Computed values

When tetragonal CuNa5N2 [I4/mmm, #139] (+1% [001] uniaxial strain) is calculated with LDA, the volume is 21.9 Å³/atom.
We ran LDA+SOC on CdI2-type ZrSe2 (remark: doubtful: the gap is so narrow that the bands may be crossed or inverted) and found that its calculated smallest direct gap is 0.829 eV. Experiment gives ZrSe2 (P-3m1) a smallest direct gap of 1.61 eV.
We ran PBEsol on PuBi [Fm-3m] and found that its bulk modulus is 58 GPa. As measured, PuBi (Fm-3m) has a bulk modulus of 61 GPa (NaCl type).
When orthorhombic SrP6 [Fddd, #70] (at a pressure of 4 GPa) is calculated with HSE06, the calculated band gap is 0.00 eV.
When CeAs5 [P21/m] (at 4.5 GPa) is calculated with PBEsol, the volume is 20.2 Å³/atom.
When monoclinic Sn2Pd3Ni3 [P21/m, #11] (+3% [001]/[010] shear strain) is calculated with PBEsol, the density of states within about 0.4 eV of the Fermi level is 0.688 states/eV per atom, the energy relative to the unstrained cell is 2.548 meV/atom and the shear stress is 1.883 GPa.
When MgYCu2 [P63/mmc] is calculated with HSE06 (remark: doubtful: it includes the strain energy of another functional's geometry), the formation energy is -0.22 eV/atom.
When MnFe11Pt2Pd2 [Amm2] is calculated with PBEsol, the longest distance from Pd to its first shell of neighbours is 2.661 Å.
When trigonal MnSrSeO6 [P312, #149] is calculated with r²SCAN, the hole mass (harmonic mean over directions) is 2.556 m_e, the shear modulus (Hill average) is 59.02 GPa, the Young's modulus (Hill average) is 152.1 GPa, the elastic constant C11 is 264.3 GPa, the elastic constant C12 is 108.8 GPa and the elastic constant C13 is 61.34 GPa.
When tetragonal Hf2La4O [I4/mmm, #139] is calculated with PBEsol, the formation energy is -0.38 eV/atom.
We ran PBEsol on cubic MnCrVGe [F-43m, #216] (remark: doubtful; without LO-TO splitting) and found that its highest zone-center phonon is 288 cm-1.
When tetragonal BAl4N2P3 [I-4m2, #119] is calculated with PBEsol, the volume is 14.1 Å³/atom.
When cubic SnH4 [I-43m, #217] is calculated with HSE06+D3 (remark: doubtful: two programs disagree under rev-vdW-DF2), the electron effective mass is 0.95 m_e.
We ran HSE06 on tetragonal UAsTe [P4/nmm, #129] (+4.5% biaxial strain in (001), no Poisson relaxation) and found that its calculated band gap is 0.00 eV. As measured, unstrained UAsTe (UGeTe type, I4/mmm) has a band gap of 0 eV (metallic, no gap).
We ran r²SCAN on monoclinic SbTeSe3 [P21/m, #11] (at a pressure of 1.5 GPa) (remark: doubtful: the cell's symmetry or starting geometry may have kept it from a lower structure) and found that its density of states within about 0.2 eV of the Fermi level is 0.363 states/eV per atom.
We ran HSE06 on orthorhombic Pd4Hf3Si4 [Immm, #71] (remark: doubtful: the average over energy may be far from the value at the Fermi level itself, and can even change the other way) and found that its density of states within about 0.4 eV of the Fermi level is 0.223 states/eV per atom.
When tetragonal Ag2NiFe [P4mm, #99] is calculated with LDA, the density of states within about 0.2 eV of the Fermi level is 0.881 states/eV per atom, the mean Fermi velocity is 2.855 10⁵ m/s, the spin polarisation near the Fermi level is -60.96 % and the largest spin moment on one atom is 2.565 μB.
We ran PBEsol on LaPdPb [P-6m2] and found that its lowest optical phonon at the zone centre (negative if imaginary) is 65.01 cm⁻¹.
When orthorhombic GaYO3 [Imma, #74] is calculated with HSE06 (remark: doubtful), the hole mass (harmonic mean over directions) is 0.987 m_e.
We ran HSEsol on hexagonal NaKRbAs [P63mc, #186] (constrained to the RbKNaSb lattice) and found that its onset of strong absorption (10 per μm) is 1.718 eV, its reflectance at 589 nm is 37.15 %, its refractive index at 589 nm is 3.049, its extinction coefficient at 589 nm is 1.735, its refractive index at 193 nm is 0.875 and its extinction coefficient at 193 nm is 0.594.
We ran r2SCAN+D3(BJ) on monoclinic NbOBrI2 [C2/m, #12] (-0.5% equibiaxial strain in (010)) and found that its hole mass (harmonic mean over directions) is 1.092 m_e, its energy relative to the unstrained cell is 0.265 meV/atom and its mean in-plane stress, positive in tension is -0.190 GPa.
When Sc5AgAu4 [P4/mmm] is calculated with PET-OMat-S (machine-learned potential), the lowest optical phonon at the zone centre (negative if imaginary) is 36.73 cm⁻¹.
We ran r²SCAN on TiVGe4 [F222] (+2.4% biaxial strain in the (001) plane, other dimensions held) and found that its density of states within about 0.2 eV of the Fermi level is 0.460 states/eV per atom, its energy relative to the unstrained cell is 13.31 meV/atom and its mean in-plane stress, positive in tension is 5.723 GPa.
We ran DD-r2SCANH on La4NiO8 [Cmmm] and found that its calculated smallest direct gap is 2.669 eV.
When cubic YbB12 [Fm-3m, #225] is calculated with SCAN+rVV10, the volume is 8.0 Å³/atom. In the lab, it shows a volume of 7.98 Å³/atom (110 K, diffraction).
When tetragonal Al2Ir2Fe2CrTi [P-4m2, #115] is calculated with PBEsol+DMFT (remark: not the ground state), the calculated band gap is 0.00 eV.
When HgIn4Sb4Se [R3m] (+1.6% uniaxial strain along [11-20]) is calculated with r²SCAN, the volume is 34.5 Å³/atom.
We ran PBEsol on tetragonal MnLi2Cl4 [I-42m, #121] (+0.8% equibiaxial strain in (001)) and found that its magnetic moment is 0.71 μB/atom.
We ran HSE06 on monoclinic AgLi2AsSeS3 [Cm, #8] and found that its volume is 21.7 Å³/atom.
We ran rev-vdW-DF2 on triclinic Sb2S7 [P-1, #2] and found that its formation energy is -0.07 eV/atom.
When Ca3Ga4Si2 [C2/m] is calculated with PBEsol, the formation energy is -0.51 eV/atom.
When monoclinic GaI2 [Cm, #8] is calculated with r²SCAN, the electron effective mass is 1.03 m_e.